r²SCANh predicts that Lu_{Sr} in SrS3 (space group #41) (25% Lu) has a computed largest Eg near the Fermi energy of 0.985 eV, a computed highest occupied to lowest unoccupied eigenvalue gap of 0.985 eV, a net magnetic moment of the simulation cell (spin only) of 1 Bohr magnetons and a largest local spin magnetic moment μ_spin of 0.208 Bohr magnetons.
HSE06 gives Cl_{At} in Ca2AgO6At (space group #146) (1 in 4) a computed largest Eg near the Fermi energy of 1.623 eV and a computed highest occupied to lowest unoccupied eigenvalue gap of 0.273 eV.
When undoped HfO2 (monoclinic, P21/c) is measured, the band gap is 5.8 eV. r²SCANh predicts that Br_{O} (3-fold site) in monoclinic HfO2 (space group #14) (1 in 16) has a computed largest Eg near the Fermi energy of 3.493 eV, a computed highest occupied to lowest unoccupied eigenvalue gap of 1.172 eV, a net magnetic moment of the simulation cell (spin only) of 1 Bohr magnetons and a largest local spin magnetic moment μ_spin of 0.196 Bohr magnetons.
HISS predicts that N_{O} in VOF (space group #62) (1 in 8) has a computed largest Eg near the Fermi energy of 3.912 eV, a computed highest occupied to lowest unoccupied eigenvalue gap of 3.912 eV, a net magnetic moment of the simulation cell (spin only) of 15 Bohr magnetons and a largest local spin magnetic moment μ_spin of 1.705 Bohr magnetons.
HSE06 gives ordered Sn0.25Ge0.5Si0.25O2 (space group #10) a computed largest Eg near the Fermi energy of 3.901 eV and a computed highest occupied to lowest unoccupied eigenvalue gap of 3.901 eV.
HSE06 predicts that Sb_{Sn} (3-fold site) in ordered Sn0.5Ge0.5S0.25Te0.75 (space group #160) (1 in 8) has a computed largest Eg near the Fermi energy of 0.539 eV and a computed highest occupied to lowest unoccupied eigenvalue gap of 0.000 eV.
HSE06 predicts that ordered Sn6Ge0.5Si0.5O8 (space group #156) has a computed largest Eg near the Fermi energy of 2.583 eV and a computed highest occupied to lowest unoccupied eigenvalue gap of 2.583 eV.
v2-sregTM gives Mg2Zn4S5Se (space group #8) a computed largest Eg near the Fermi energy of 2.425 eV and a computed highest occupied to lowest unoccupied eigenvalue gap of 2.425 eV.
Measurements on HfS3 (P21/m) find an optical gap of 1.95 eV (ZrSe3 type, diffuse reflectance spectroscopy). DD-r²SCANH gives HfS3 (space group #11) a computed largest Eg near the Fermi energy of 2.314 eV and a computed highest occupied to lowest unoccupied eigenvalue gap of 2.314 eV.
In experiments on SiC (P63mc), the band gap is 3.0 eV (6H, UV-Vis-NIR transmission). HSE12s predicts that 6H-SiC (space group #186) has a computed largest Eg near the Fermi energy of 2.941 eV and a computed highest occupied to lowest unoccupied eigenvalue gap of 2.941 eV.
vdW-DF3-opt2 predicts that YSc2InN4 (space group #10) has a computed largest Eg near the Fermi energy of 0.786 eV and a computed highest occupied to lowest unoccupied eigenvalue gap of 0.786 eV.
HSE06 gives neutral Ga_{In} (site 2 of 5) in ordered In0.625Ga0.375As (space group #6) (32-atom cell) a computed largest Eg near the Fermi energy of 0.506 eV and a computed highest occupied to lowest unoccupied eigenvalue gap of 0.506 eV.
HSE06 gives N_{O} (site 1 of 4) in La3ScO6 (space group #36) (1 in 24) a computed largest Eg near the Fermi energy of 2.485 eV, a computed highest occupied to lowest unoccupied eigenvalue gap of 2.148 eV, a net magnetic moment of the simulation cell (spin only) of 1 Bohr magnetons and a largest local spin magnetic moment μ_spin of 0.709 Bohr magnetons.
As measured, undoped Mg2PN3 (Cmc21) has a band gap of 5.0 eV (powder, diffuse reflectance). r2SCAN gives As_{N} (next to 2 P) in wurtzite-derived Mg2PN3 (1 in 18) a computed largest Eg near the Fermi energy of 3.150 eV and a computed highest occupied to lowest unoccupied eigenvalue gap of 3.150 eV.
PBEsol gives LiMgBN2 (space group #119) a computed largest Eg near the Fermi energy of 2.535 eV and a computed highest occupied to lowest unoccupied eigenvalue gap of 2.535 eV.
PBEsol predicts that neutral v_{N} (site 4 of 4) in Ga5AlN6 (space group #25) (48-atom cell) (remark: doubtful: the moment doesn't fit the electron count, so bands are partly filled on this k-mesh) has a computed largest Eg near the Fermi energy of 2.226 eV and a computed highest occupied to lowest unoccupied eigenvalue gap of 0.000 eV.
B3LYP predicts that Rb2OsF2Cl4 (space group #12) (remark: doubtful) has a computed largest Eg near the Fermi energy of 2.357 eV.
PBE0-1/3 gives InAlAsSb (space group P3m1) a computed largest Eg near the Fermi energy of 1.571 eV and a computed highest occupied to lowest unoccupied eigenvalue gap of 1.571 eV.
EV93 predicts that neutral N_{i} in HfGe2Si3N8 (space group #166) (28-atom cell) (remark: doubtful) has a computed largest Eg near the Fermi energy of 0.899 eV.
LDA predicts that ordered W0.5Mo0.5SeTe (space group #164) has a computed largest Eg near the Fermi energy of 0.678 eV and a computed highest occupied to lowest unoccupied eigenvalue gap of 0.678 eV.
HSEsol gives MgLu2TiO6 (space group #14) a computed largest Eg near the Fermi energy of 5.099 eV and a computed highest occupied to lowest unoccupied eigenvalue gap of 5.099 eV.
B3LYP gives ordered Mg0.5Cd0.5Se0.75Te0.25 (space group #8) a computed largest Eg near the Fermi energy of 2.228 eV and a computed highest occupied to lowest unoccupied eigenvalue gap of 2.228 eV.
HSEsol gives neutral v_{Ba} in Ba2AlNbO6 (space group #123) (30-atom cell) (remark: doubtful: the moment doesn't fit the electron count, so bands are partly filled on this k-mesh) a computed largest Eg near the Fermi energy of 0.631 eV, a computed highest occupied to lowest unoccupied eigenvalue gap of 0.000 eV, a net magnetic moment of the simulation cell (spin only) of 1 Bohr magnetons and a largest local spin magnetic moment μ_spin of 0.360 Bohr magnetons.
DD-RSH-CAM gives SnSiO3 (space group #148) a computed largest Eg near the Fermi energy of 3.930 eV and a computed highest occupied to lowest unoccupied eigenvalue gap of 3.930 eV.